YLiS₂ (P2/m, #10) / HSE06+BSE / binding energy of the lowest Q = 0 exciton: 0.504 eV / n(589 nm) with excitonic effects: 2.503
ordered Hf₀.₅Ti₀.₅O₂ (P2/c, #13), lattice fixed to that of HfZrO₄ / HSE06+BSE / binding energy of the lowest Q = 0 exciton: 0.562 eV / lowest bright exciton energy: 3.643 eV / n(589 nm) with excitonic effects: 2.359; vs lab value: Hf0.5Ti0.5O2 (orthorhombic, Pbcn): refractive index = 2.2 (film, at 550 nm, annealed, XPS Hf:Ti 0.38:0.62)
PbCl2 (P21/m), +1.5% biaxial strain in the (100) plane, other dimensions held / HSE06+BSE (remark: doubtful: the k-points may have missed a band edge, or a crossing of bands) / binding energy of the lowest Q = 0 exciton: 0.638 eV
zinc fluorotitanate (Fm-3m, #225), (001) in-plane biaxial strain of -3% / HSE06+BSE / binding energy of the lowest Q = 0 exciton: 2.241 eV / lowest bright exciton energy: 4.655 eV / n(589 nm) with excitonic effects: 1.606
tetragonal barium dioxide (I4/mmm, #139), (110) in-plane biaxial strain of -4.5% / G0W0+BSE / binding energy of the lowest Q = 0 exciton: 0.579 eV / n(589 nm) with excitonic effects: 1.888; vs lab value: unstrained BaO2 (I4/mmm): refractive index = 1.775 (at 589 nm, middle principal value)
ordered LiMgAl₀.₅Ga₀.₅O₃ (C2, #5) / HSE06+BSE / binding energy of the lowest Q = 0 exciton: 0.584 eV / lowest bright exciton energy: 5.452 eV / n(589 nm) with excitonic effects: 1.800
CaPbF6 (R-3) / HSE06+BSE / binding energy of the lowest Q = 0 exciton: 1.681 eV / lowest bright exciton energy: 3.244 eV / n(589 nm) with excitonic effects: 1.771
Th₄N₄BrF₃ (I4mm, #107) / HSE06+BSE (remark: doubtful) / binding energy of the lowest Q = 0 exciton: 0.508 eV / n(589 nm) with excitonic effects: 2.339
Ca₂ScNbO₆ (Fm-3m, #225) / HSE06+BSE / binding energy of the lowest Q = 0 exciton: 0.485 eV / n(589 nm) with excitonic effects: 2.274
NaInSnF₆ (P312, #149) / HSE06+BSE / binding energy of the lowest Q = 0 exciton: 1.110 eV / lowest bright exciton energy: 3.511 eV / n(589 nm) with excitonic effects: 1.788
cubic MnZrF6 (Fm-3m), +1% biaxial strain in the (001) plane / HSE06+BSE / binding energy of the lowest Q = 0 exciton: 1.856 eV / n(589 nm) with excitonic effects: 1.438
ordered ZrSi₀.₅Ge₀.₅O₄ (I-4m2, #119), (110) in-plane biaxial strain of +2% / G0W0+BSE / binding energy of the lowest Q = 0 exciton: 0.731 eV / lowest bright exciton energy: 6.561 eV / n(589 nm) with excitonic effects: 2.043
ordered Hf₀.₅Zr₀.₅O₂ (P-4m2, #115), 2.5 GPa / HSE06+BSE / binding energy of the lowest Q = 0 exciton: 0.412 eV / lowest bright exciton energy: 5.395 eV / n(589 nm) with excitonic effects: 2.326
CsSr₂F₅ (I4/mmm, #139) / HSE06+BSE / binding energy of the lowest Q = 0 exciton: 1.338 eV / lowest bright exciton energy: 6.585 eV / n(589 nm) with excitonic effects: 1.541
LiLu2TaO6 (P21/c) / HSE06+BSE (remark: doubtful) / binding energy of the lowest Q = 0 exciton: 0.924 eV / lowest bright exciton energy: 5.100 eV / n(589 nm) with excitonic effects: 2.140
LiZnPO4 (I-4), +0.5% uniaxial strain along [100] / HSE06+BSE / binding energy of the lowest Q = 0 exciton: 1.262 eV / lowest bright exciton energy: 5.879 eV / n(589 nm) with excitonic effects: 1.696
zinc-blende BeS (F-43m), -1% uniaxial strain along [001] / HSE06+BSE (remark: doubtful: the k-points may have missed a band edge, or a crossing of bands) / binding energy of the lowest Q = 0 exciton: 0.406 eV
ScZnAlO₄ (R3m, #160) / HSE06+BSE / binding energy of the lowest Q = 0 exciton: 0.485 eV / lowest bright exciton energy: 4.581 eV / n(589 nm) with excitonic effects: 2.003
magnesium monoxide (I4/m, #87) / HSE06+BSE / binding energy of the lowest Q = 0 exciton: 0.727 eV / lowest bright exciton energy: 4.263 eV / n(589 nm) with excitonic effects: 1.715; vs lab value: MgO (Fm-3m): exciton binding = 0.08 eV (by optical reflectance), refractive index = 1.73 (at 589 nm)
VSbO₅ (P4/nmm, #129) / G0W0+BSE / binding energy of the lowest Q = 0 exciton: 1.098 eV / lowest bright exciton energy: 3.727 eV / n(589 nm) with excitonic effects: 2.104
B-ditantalum pentoxide / HSE06+BSE / binding energy of the lowest Q = 0 exciton: 0.495 eV / lowest bright exciton energy: 4.411 eV / n(589 nm) with excitonic effects: 2.408; vs lab value: Ta2O5 (phase not stated): refractive index = 2.28 (at 400 nm)
zircon-type lutetium(III) phosphate (I4₁/amd, #141) / HSE06+BSE (remark: doubtful) / binding energy of the lowest Q = 0 exciton: 1.837 eV / lowest bright exciton energy: 6.252 eV / n(589 nm) with excitonic effects: 1.840; vs lab value: refractive index = 1.675 (at 589 nm, in the basal plane)
BaSrSeSO₈ (P3m1, #156), (10-10) in-plane biaxial strain of +1% / HSE06+BSE / binding energy of the lowest Q = 0 exciton: 2.281 eV / n(589 nm) with excitonic effects: 1.660
carbon bisulfide (Cmce, #64) / HSE06+BSE / binding energy of the lowest Q = 0 exciton: 2.968 eV / lowest bright exciton energy: 3.384 eV
CsGeTlCl6 (P312) / G0W0+BSE / binding energy of the lowest Q = 0 exciton: 1.344 eV / n(589 nm) with excitonic effects: 1.848
AlB₇N₈ (P3m1, #156), +1% equibiaxial strain in (0001), other strain components zero / HSE06+BSE / binding energy of the lowest Q = 0 exciton: 0.820 eV / lowest bright exciton energy: 5.467 eV / n(589 nm) with excitonic effects: 2.155
Zr₂HfGeO₈ (I-4, #82) / HSE06+BSE / binding energy of the lowest Q = 0 exciton: 0.674 eV / lowest bright exciton energy: 5.364 eV / n(589 nm) with excitonic effects: 2.233
perovskite lanthanum lutetium oxide / HSE06+BSE (remark: doubtful) / binding energy of the lowest Q = 0 exciton: 0.526 eV / lowest bright exciton energy: 5.786 eV / n(589 nm) with excitonic effects: 2.088
Hf3GeO8 (P-43m) / HSE06+BSE / binding energy of the lowest Q = 0 exciton: 0.611 eV / lowest bright exciton energy: 5.545 eV / n(589 nm) with excitonic effects: 2.240
NaAgF₆ (R-3m, #166), 1.5 GPa / HSE06+BSE / binding energy of the lowest Q = 0 exciton: 3.263 eV / lowest bright exciton energy: 2.524 eV
zircon-type lutetium vanadate / HSE06+BSE (remark: doubtful) / binding energy of the lowest Q = 0 exciton: 1.060 eV / n(589 nm) with excitonic effects: 2.173
rubidium hexachlorozirconate (P-3m1, #164) / G0W0+BSE / binding energy of the lowest Q = 0 exciton: 1.967 eV / lowest bright exciton energy: 5.134 eV / n(589 nm) with excitonic effects: 1.742